VPb in P213, no. 198
functional: BEEF-vdW
density of states within about 0.2 eV of the Fermi energy: 0.925 states/eV per atom

ZrHfSi in I4/mmm, no. 139
functional: PBEsol
min. optical phonon freq. at Γ (imag. as negative): 106.7 cm^-1

strontium stannate (SrSnO3) in Imma, no. 74, +1.2% uniaxial strain along [010]
functional: r2SCAN
strain energy: 1.251 meV atom⁻¹
uniaxial stress (tension positive): 2.718 GPa

Ag2MnSeO6 in R3, no. 146
functional: PBEsol+DMFT
largest screened d-shell local moment in the paramagnetic phase: 2.945 μB
maximum equal-time d-shell moment: 3.143 μB

BaO4 in C2/c, no. 15
functional: LAK
remark: doubtful: the average over energy may be far from the value at the Fermi level itself, and can even change the other way
density of states within about 0.2 eV of the Fermi energy: 1.073 states/eV per atom

ScPt5Sb in P4/mmm, no. 123
functional: WC
density of states within about 0.2 eV of the Fermi energy: 0.174 states/eV per atom

IrCo8 in I4/mmm, no. 139
functional: PET-OMat-S (machine-learned potential)
ΔHf: 0.03 eV/atom

Ti3Nb3Pb2 in R32, no. 155, on the lattice of Ti3Nb3Pt2
functional: PBEsol
optical reflectivity at a wavelength of 589 nm: 58.74 %
index of refraction n for 589 nm light: 3.296
extinction coefficient at 589 nm: 3.674
index of refraction n for 193 nm light: 1.804
extinction coefficient at 193 nm: 2.367

LaHfBiO6 in P312, no. 149
functional: MACE-MPA-0 (machine-learned potential)
Hill shear modulus: 45.82 GPa
VRH Young's modulus: 121.8 GPa
elastic modulus C11: 214.2 GPa
elastic modulus C12: 114.1 GPa
elastic modulus C13: 88.85 GPa
elastic modulus C33: 122.7 GPa

GeRuSi in Pnma, no. 62
functional: BEEF-vdW
ΔHf: -0.22 eV/atom

Zr8V3CrIr4 in Pm-3m, no. 221
functional: PBEsol+DMFT
largest screened d-shell local moment in the paramagnetic phase: 1.929 μB
maximum equal-time d-shell moment: 2.547 μB

β-magnesium molybdate in C2/m, no. 12, +3% uniaxial strain along [100]
functional: HSE06
theoretical direct gap Eg,dir: 5.324 eV
strain energy: 3.901 meV atom⁻¹
uniaxial stress (tension positive): 3.262 GPa
lab value: MgMoO4 (C2/m): optical gap = 4.97 eV (the energy at which the edge's Urbach tails converge, from 100 to 500 K, by optical absorption, on a single crystal)

AuAlGeSe4 in I-4, no. 82, on the lattice of AuAlSiSe4
functional: HSE06
elastic modulus C33: 64.91 GPa
elastic modulus C44: 28.88 GPa
Poisson's ratio (Voigt–Reuss–Hill average): 0.282
polycrystalline longitudinal elastic wave velocity vl: 3.501 km s⁻¹
transverse elastic wave velocity in the polycrystal: 1.930 km s⁻¹
Debye temperature from elastic constants: 221.1 K

Kr in P63/mmc
functional: r2SCAN+D3(BJ)
mean atomic volume: 46.3 Å3/atom

Y3RuSn3Ge2 in P-62m, no. 189
functional: optB86b-vdW
density of states within about 0.2 eV of the Fermi energy: 0.548 states/eV per atom

Pt6FeCo5 in Immm, no. 71
functional: MACE-MPA-0 (machine-learned potential)
ΔHf: 0.01 eV/atom